[DFT-r2SCAN] Ba₂In₂O₅ (barium indate) in Pmm2, Cd incorporated on the In sublattice (6-fold site), 25% Cd doping (remark: doubtful): computed max. energy gap near EF = 0.591 eV; vs lab value: Ba2In2O5 (Ima2): optical gap 2.94 eV (at an unstated temperature, by diffuse reflectance spectroscopy, on a polycrystal)
[DFT-PBEsol] Cd1 Pd1, (110)-oriented film, approximately 11 Å thick: computed E_gap = 0.00 eV
[DFT-r2SCAN] Os2 Si2 U1 in Fmmm, As incorporated on the Si sublattice, 1/16 substitution: ΔE_sub = 0.64 eV
[rev-vdW-DF2] BaCdBiF in P4/nmm, (100) surface, 6.9 Å film (remark: doubtful: it includes the strain energy of another functional's geometry): surface energy = 0.59 J m⁻²
[DFT-PBEsol] Au1 In2 in Fm3̄m, Hg incorporated on the Au sublattice, 1/8 substitution: ΔE_sub = 0.73 eV
[DFT-HSE06] CoPt2Ni in R-3m (remark: doubtful: it includes the strain energy of another functional's geometry): enthalpy of formation = -0.38 eV/atom
[DFT-HSE06] Al3 Ir2 La2 in C2/m: enthalpy of formation = -0.91 eV/atom
[revTPSS] La1 Mg1 Pd1 in P6̄2m, neutral Mg-on-La antisite defect, supercell of 27 atoms: D(E) averaged from about 0.4 eV below to about 0.4 eV above EF = 0.718 states/eV per atom
[MACE-MPA-0 (machine-learned potential)] Mg3 S2 Se1(100) surface in Immm, thickness t = 3.7 Å: surface energy = 0.53 J m⁻²
[DFT-r2SCAN] Nb1 Ta2 W4 in Cm, Zr incorporated on the Ta sublattice (8-fold site), 1/8 substitution: lattice parameter a = 4.591 angstrom, lattice parameter b = 3.207 angstrom, c lattice constant = 16.13 angstrom, mean dopant-site bond length (CN = 8) = 2.816 angstrom, relative change in mean atomic volume = 0.648 %
[DFT-r2SCAN] ordered Ba₅As₀.₅P₂.₅ in Amm2: D(E) averaged from about 0.4 eV below to about 0.4 eV above EF = 0.339 states/eV per atom
[SG4] La6 P5 S1 in C2/m, neutral P vacancy (site 3 of 3), supercell of 36 atoms: D(E) averaged from about 0.4 eV below to about 0.4 eV above EF = 0.351 states/eV per atom
[PET-MAD-S 1.6 (machine-learned potential)] Mg2 Se3 Te3 Zn4 in Cm, neutral Se vacancy (site 2 of 3), 36-atom cell, chemical potentials of the pure elements: formation energy = 4.06 eV
[DFT-HSE06] Mg5In in C2/m, Zn substituting for Mg (site 3 of 3), 1 in 45 (remark: doubtful): D(E) averaged from about 0.4 eV below to about 0.4 eV above EF = 0.336 states/eV per atom
[DFT-HSE06] Bi2 Cd1 Ra2 in Ibam, neutral Bi vacancy, supercell of 30 atoms: computed max. energy gap near EF = 0.616 eV, computed highest occupied to lowest unoccupied eigenvalue gap = 0.000 eV
[DFT-r2SCAN] Ca1 Pt2 Si1 Zn1 in P4/nmm, neutral Zn vacancy, supercell of 30 atoms: avg. 1NN radial relaxation around the defect (+ outward, − inward) = 0.007 angstrom, maximum change in position of a host atom = 0.061 angstrom
[MACE-MPA-0 (machine-learned potential)] TlSe-type In₀.₅Ga₀.₅Te, Ge incorporated on the Te sublattice, 1/16 substitution: ΔE_sub = 1.55 eV
[DFT-r2SCAN] Pt3 S2 Se2 Te2(010) surface in Cm, thickness t = 5.8 Å (remark: doubtful: it includes the strain energy of another functional's geometry): surface energy = 0.86 J m⁻²
[DFT-HSE06] ordered ZnSe₀.₅Te₀.₅ in R3m, neutral Zn vacancy (site 2 of 8), supercell of 48 atoms (remark: doubtful: the run may have ended in a false, metastable or unconverged electronic or spin state): computed highest occupied to lowest unoccupied eigenvalue gap = 0.000 eV
[DFT-r2SCAN] Co2 Si1 Y5 in Fmmm: D(E) averaged from about 0.4 eV below to about 0.4 eV above EF = 0.930 states/eV per atom
[DD-RSH-CAM] Y3Sc2InN6 in P-3m1: computed max. energy gap near EF = 1.491 eV, computed highest occupied to lowest unoccupied eigenvalue gap = 1.491 eV
[DFT-r2SCAN] Ga2Al3Sb5 in I-4m2, (100) surface, 4.3 Å film: electron affinity χ = 3.73 eV
[DFT-PBEsol] Ag1 Al1 Cd1 S4 Zn1 in I4̄: mean atomic volume = 21.2 Å3/atom
[PBEsol+SOC] B1 Co6 Ge1 Si1 in P6̄: net magnetic moment μ = 0.52 μB/atom